Crystal, Space group, System, Method, Remark, Result, lab value
tetragonal Re2Na2AsP, P4mm, "(001) plane strained biaxially by +3%, remaining dimensions unchanged", PET-OMat-S (machine-learned potential), -, "energy relative to the unstrained cell 18.38 meV/atom; mean in-plane stress, positive in tension 5.013 GPa", -
CdZnTe2, P3m1, -2% uniaxial strain along [11-20], DFT-PBE, -, lattice constant a 4.515 Å; lattice constant c 7.483 Å; density 5.523 g/cm³; mean distance to the nearest neighbour 2.722 Å; shortest distance from Te to its first shell of neighbours 2.679 Å; longest distance from Te to its first shell of neighbours 2.853 Å, -
hexagonal intermetallic Pd2Ga, P-62m, -, PET-OMat-S (machine-learned potential), -, volume 15.1 Å³/atom, "Pd2Ga (Pnma): volume 14.43 Å³/atom (295 K, diffraction)"
monoclinic NiPS3, C2/m, -, PBE+D3(BJ), not the ground state, density of states within about 0.2 eV of the Fermi level 0.293 states/eV per atom; spin polarisation near the Fermi level -1.22 %; largest spin moment on one atom 1.187 μB, "ordered moment 1.05 μB (monoclinic layered honeycomb, for Ni, quoted from earlier experiment)"
monoclinic platinum nickel silicide PtNi3Si4, Pm, "ε = +3% along [010], all other strain components zero", DFT-PBE, -, mean distance to the nearest neighbour 2.337 Å; shortest distance from Pt to its first shell of neighbours 2.397 Å; longest distance from Pt to its first shell of neighbours 2.838 Å, -
fluorite ZrO2, -, P = 3 GPa, DFT-PBEsol, -, computed band gap 3.28 eV, "ZrO2 (cubic, Fm-3m) at ambient pressure: band gap 6.1 eV (direct)"
monoclinic Mo2W2Se3Te5, Pm, (001)-plane biaxial strain: -0.75%, DFT (LDA), -, density of states within about 0.4 eV of the Fermi level 0.303 states/eV per atom, -
orthorhombic PbSi3C2Ge2, Cmm2, [001] axis strained uniaxially by -2%, GFN1-xTB (tight binding), -, volume 17.2 Å³/atom, -
orthorhombic hafnium titanium oxide Hf2TiO6, Immm, -, DFT-PBEsol, doubtful, hole mass (harmonic mean over directions) 0.663 m_e, -
HgCd3S3Se, P3m1, -, DFT (r2SCAN), -, elastic constant C33 90.26 GPa; elastic constant C44 13.65 GPa; Poisson's ratio (Hill average) 0.374; longitudinal speed of sound in a polycrystal 3.781 km/s; transverse speed of sound in a polycrystal 1.694 km/s; elastic Debye temperature 190.9 K, -
tetragonal lithium aluminum bromide LiAlBr4, P-4m2, -, GW (G0W0@LDA), -, computed smallest direct gap 1.638 eV, -
orthorhombic ruthenium cobalt nickel silicide RuCoNi2Si8, Cmmm, -, PET-OMat-S (machine-learned potential), -, bulk modulus 160 GPa, -
trigonal mercury zinc sulfide HgZn2S3, P3m1, (0001)-plane biaxial strain: -1%, PET-MAD-S 1.6 (machine-learned potential), -, volume 21.3 Å³/atom, -
rhombohedral indium gallium aluminum oxide In2GaAlO6, R3, [1-100] axis strained uniaxially by -0.75%, DFT-PBEsol, -, mean transverse strain 0.249 %, -
hexagonal gallium nitride GaN, P63/mmc, -, DFT-PBE, -, lowest optical phonon at the zone centre (negative if imaginary) -43.11 cm⁻¹; mean electronic relative permittivity 9.321, "GaN (wurtzite, P63mc): electronic permittivity 5.35 (high-frequency)"
TaAg, P4/nmm, +4.5% shear strain between [110] and [001], SCAN, -, density of states within about 0.2 eV of the Fermi level 0.726 states/eV per atom; mean Fermi velocity 4.404 10⁵ m/s; energy relative to the unstrained cell 9.030 meV/atom; shear stress 3.597 GPa, -